When CuCrTeO$_6$ (space group P4$_2$nm) is calculated with r2SCAN+U, the V/N is 10.3 Å^3/atom.
We ran DFT-r2SCAN on PbZrO$_4$ (space group P2$_1$2$_1$2) and found that its V/N is 12.8 Å^3/atom.
When BaZn$_2$(AsO$_4$)$_2$ (space group P2$_1$/c) is calculated with DFT-r2SCAN, the V/N is 16.0 Å^3/atom. In the lab, BaZn2(AsO4)2 (P21/c) shows a volume of 15.90 Å³/atom (diffraction).
We ran DFT-HSE06 on MgBeS$_2$ (space group Pna2$_1$) and found that its V/N is 18.1 Å^3/atom.
When Zr$_2$Mo$_2$C$_3$ (space group C2/m) is calculated with DFT-r2SCAN, the V/N is 13.2 Å^3/atom.
We ran r2SCAN+rVV10 on Th$_3$Sb$_2$As$_2$ (space group I2$_1$3) and found that its V/N is 27.4 Å^3/atom.
When KCu$_3$As$_2$ (space group C2/m) is calculated with r2SCAN+rVV10, the V/N is 17.8 Å^3/atom.
We ran r2SCANh on Cu2GaBS4 (space group I-4) and found that its V/N is 16.3 Å^3/atom.
When CuHg$_2$GaS$_4$ (space group I-4) is calculated with r2SCANh, the V/N is 21.9 Å^3/atom.
When HgCd$_4$Ga$_2$Se$_8$ (space group I-4m2) is calculated with r2SCAN+rVV10, the V/N is 27.0 Å^3/atom.
We ran DFT-HSE06 on AgInW$_2$O$_8$ (space group P2/c) and found that its V/N is 12.8 Å^3/atom. As measured, it has a volume of 12.95 Å³/atom (diffraction).
We ran DFT-r2SCAN on Ba$_2$Fe$_2$OS$_2$F$_2$ (space group I4/mmm) and found that its V/N is 18.0 Å^3/atom. Experiment gives Ba2Fe2OS2F2 (I4/mmm) a volume of 18.03 Å³/atom (diffraction).
When Ni2PdSi4 (space group C2/m) is calculated with DFT-r2SCAN, the V/N is 13.4 Å^3/atom.
We ran B3LYP on Ga3AlN4 (space group Cm) and found that its V/N is 11.4 Å^3/atom.
We ran r2SCAN+rVV10 on Bi$_2$Ga$_2$Te$_5$ (space group P-3m1) and found that its V/N is 30.5 Å^3/atom.
We ran DFT-r2SCAN on NaNi$_2$O$_3$ (space group P-3m1) and found that its V/N is 9.5 Å^3/atom.
We ran DFT-r2SCAN on TlAs (space group C2/m) and found that its V/N is 28.6 Å^3/atom.
When HgAuSeF (space group P2$_1$/m) is calculated with DFT-r2SCAN, the V/N is 22.9 Å^3/atom.
We ran DFT-HSE06 on BiScO$_4$ (space group I4$_1$md) and found that its V/N is 12.8 Å^3/atom.
We ran r2SCAN+rVV10 on CuZn$_5$ (space group P-62m) and found that its V/N is 13.2 Å^3/atom.
We ran DFT-r2SCAN on Sc$_6$Fe$_2$Cd (space group Immm) and found that its V/N is 20.9 Å^3/atom.
When ZrTa$_2$C$_3$ (space group P-3m1) is calculated with DFT-r2SCAN, the V/N is 11.7 Å^3/atom.
We ran r2SCAN+rVV10 on Li$_3$Pd$_4$Sb (space group I4/mmm) and found that its V/N is 14.2 Å^3/atom.
When SrMg$_2$N$_2$ (space group P-3m1) is calculated with DFT-r2SCAN, the V/N is 14.3 Å^3/atom.